HfSi2O6 [C222, No. 21], at a pressure of 4 GPa; HSE06@PBE; calculated Eg (direct): 6.911 eV
ZrVWC2 [R3m]; PET-OMAD-S (machine-learned potential); elastic tensor component C44: 89.27 GPa; νH: 0.295; polycrystalline longitudinal sound velocity: 6.175 km s⁻¹; vt (polycrystal): 3.329 km s⁻¹; Debye temperature ΘD from the average sound velocity: 484.0 K
VNbO4 [P21/c], spins alternating (001) planes; DFT-PBEsol; density of electronic states g(E) within roughly 0.4 eV on either side of the Fermi level: 0.575 states/eV per atom; highest spin moment of any atom: 1.219 μ_B
scandium indium nitride (Sc5InN6) [C2/m, No. 12]; DFT-PBEsol; V/N: 11.4 Å^3/atom
palladium nickel germanide (PdNiGe2) [P21/m, No. 11], under biaxial strain of +3% in the (010) plane; PET-OMAD-S (machine-learned potential); V/N: 14.7 Å^3/atom
melilite-type K2CoV2O7; PBE+U; V/N: 17.5 Å^3/atom
InB3N3P [Pmm2]; SCAN (remark: doubtful); electron band mass: 0.60 m_e
molybdenum sulfide (MoS2), isolated sheet, uniaxially strained by +1.5% along a shortest lattice vector; DFT-PBE; lowest optical phonon frequency at Γ (imaginary shown as negative): 273.2 cm-1
Al [Fm-3m, No. 225]; DFT-PBE; lattice parameter a: 4.040 Å; density: 2.717 g/cm3; avg. NN distance rNN: 2.857 Å [expt.: a = 4.05 Å (298 K, 99.996% purity), density = 2.7 g/cm³ (cubic, 293 K)]
ZrGeO4 [P2/c, No. 13]; DFT-PBE; density: 4.971 g/cm3; avg. NN distance rNN: 1.933 Å; lattice parameter a: 5.478 Å; cell length b: 5.503 Å; unit-cell parameter c: 5.726 Å; β angle of the conventional unit cell: 118.1 °
ordered Mg0.5Zn0.5WO4 [P2, No. 3]; DFT-PBEsol; formation enthalpy: -2.26 eV atom⁻¹
ordered Sc0.5Ga0.5N [P3m1, No. 156], under biaxial strain of +2% in the (11-20) plane; DFT-PBE (remark: doubtful); direction-averaged hole mass mh (harmonic mean): 1.007 m_e
ordered GaP0.5As0.5 [Cm, No. 8], under biaxial strain of -3% in the (100) plane; DFT (LDA); electron band mass: 0.34 m_e
Pb2AlNbO6 [Pmm2], +1.5% biaxial strain in the (001) plane; DFT (LDA); direction-averaged hole mass mh (harmonic mean): 0.468 m_e; average of the two in-plane principal stresses (tension taken as positive): 4.979 GPa
GaAlP2 [Pmn21], +3% biaxial strain in the (001) plane, other dimensions held; DFT-PBEsol (remark: without LO-TO splitting); highest phonon wavenumber at q = 0 (without LO–TO splitting): 408 cm-1
barium tungsten germanide (BaWGe) [P4/nmm, No. 129], fixed BaMnGe cell; DFT (LDA); density of electronic states g(E) within roughly 0.2 eV on either side of the Fermi level: 0.735 states/eV per atom
In4BP5 [Cm, No. 8], under biaxial strain of +2% in the (001) plane; GFN1-xTB (tight binding); strain energy Es: 5.900 meV/atom; average of the two in-plane principal stresses (tension taken as positive): 2.014 GPa
gold manganese tin sulfide (Au2MnSnS4) [I-42m, No. 121]; DFT-PBEsol; density of electronic states g(E) within roughly 0.2 eV on either side of the Fermi level: 0.248 states/eV per atom; electron spin polarization in an energy window around EF: 20.66 %; highest spin moment of any atom: 3.806 μ_B
zirconium tin telluride (ZrSnTe4), isolated sheet; r2SCAN+SOC; E_vac − EF: 5.47 eV
Cu2Ag5In3 [Pm]; DFT-PBE; minimum first-shell coordination distance d_min of Ag: 2.700 Å; maximum distance from Ag to its first-shell neighbors: 3.368 Å
Ni4ZnAl3 [P4/mmm]; PET-OMat-S (machine-learned potential); lowest optical phonon frequency at Γ (imaginary shown as negative): 107.2 cm-1
MnCoPdNi intermetallic [Pmm2, No. 25]; DFT (LDA); density of electronic states g(E) within roughly 0.2 eV on either side of the Fermi level: 1.192 states/eV per atom; average electron speed at the Fermi level: 2.046 10⁵ m/s; electron spin polarization in an energy window around EF: -16.41 %; highest spin moment of any atom: 2.992 μ_B
half-Heusler ZrNiSn [F-43m, No. 216], under biaxial strain of +1% in the (001) plane; PET-MAD-S 1.6 (machine-learned potential); V/N: 19.3 Å^3/atom [expt.: unstrained ZrNiSn (F-43m): volume = 19.04 Å³/atom (diffraction)]
Co4Nb2O9 [P-3c1]; DFT (r2SCAN); total magnetic moment per atom: 0.00 μB per atom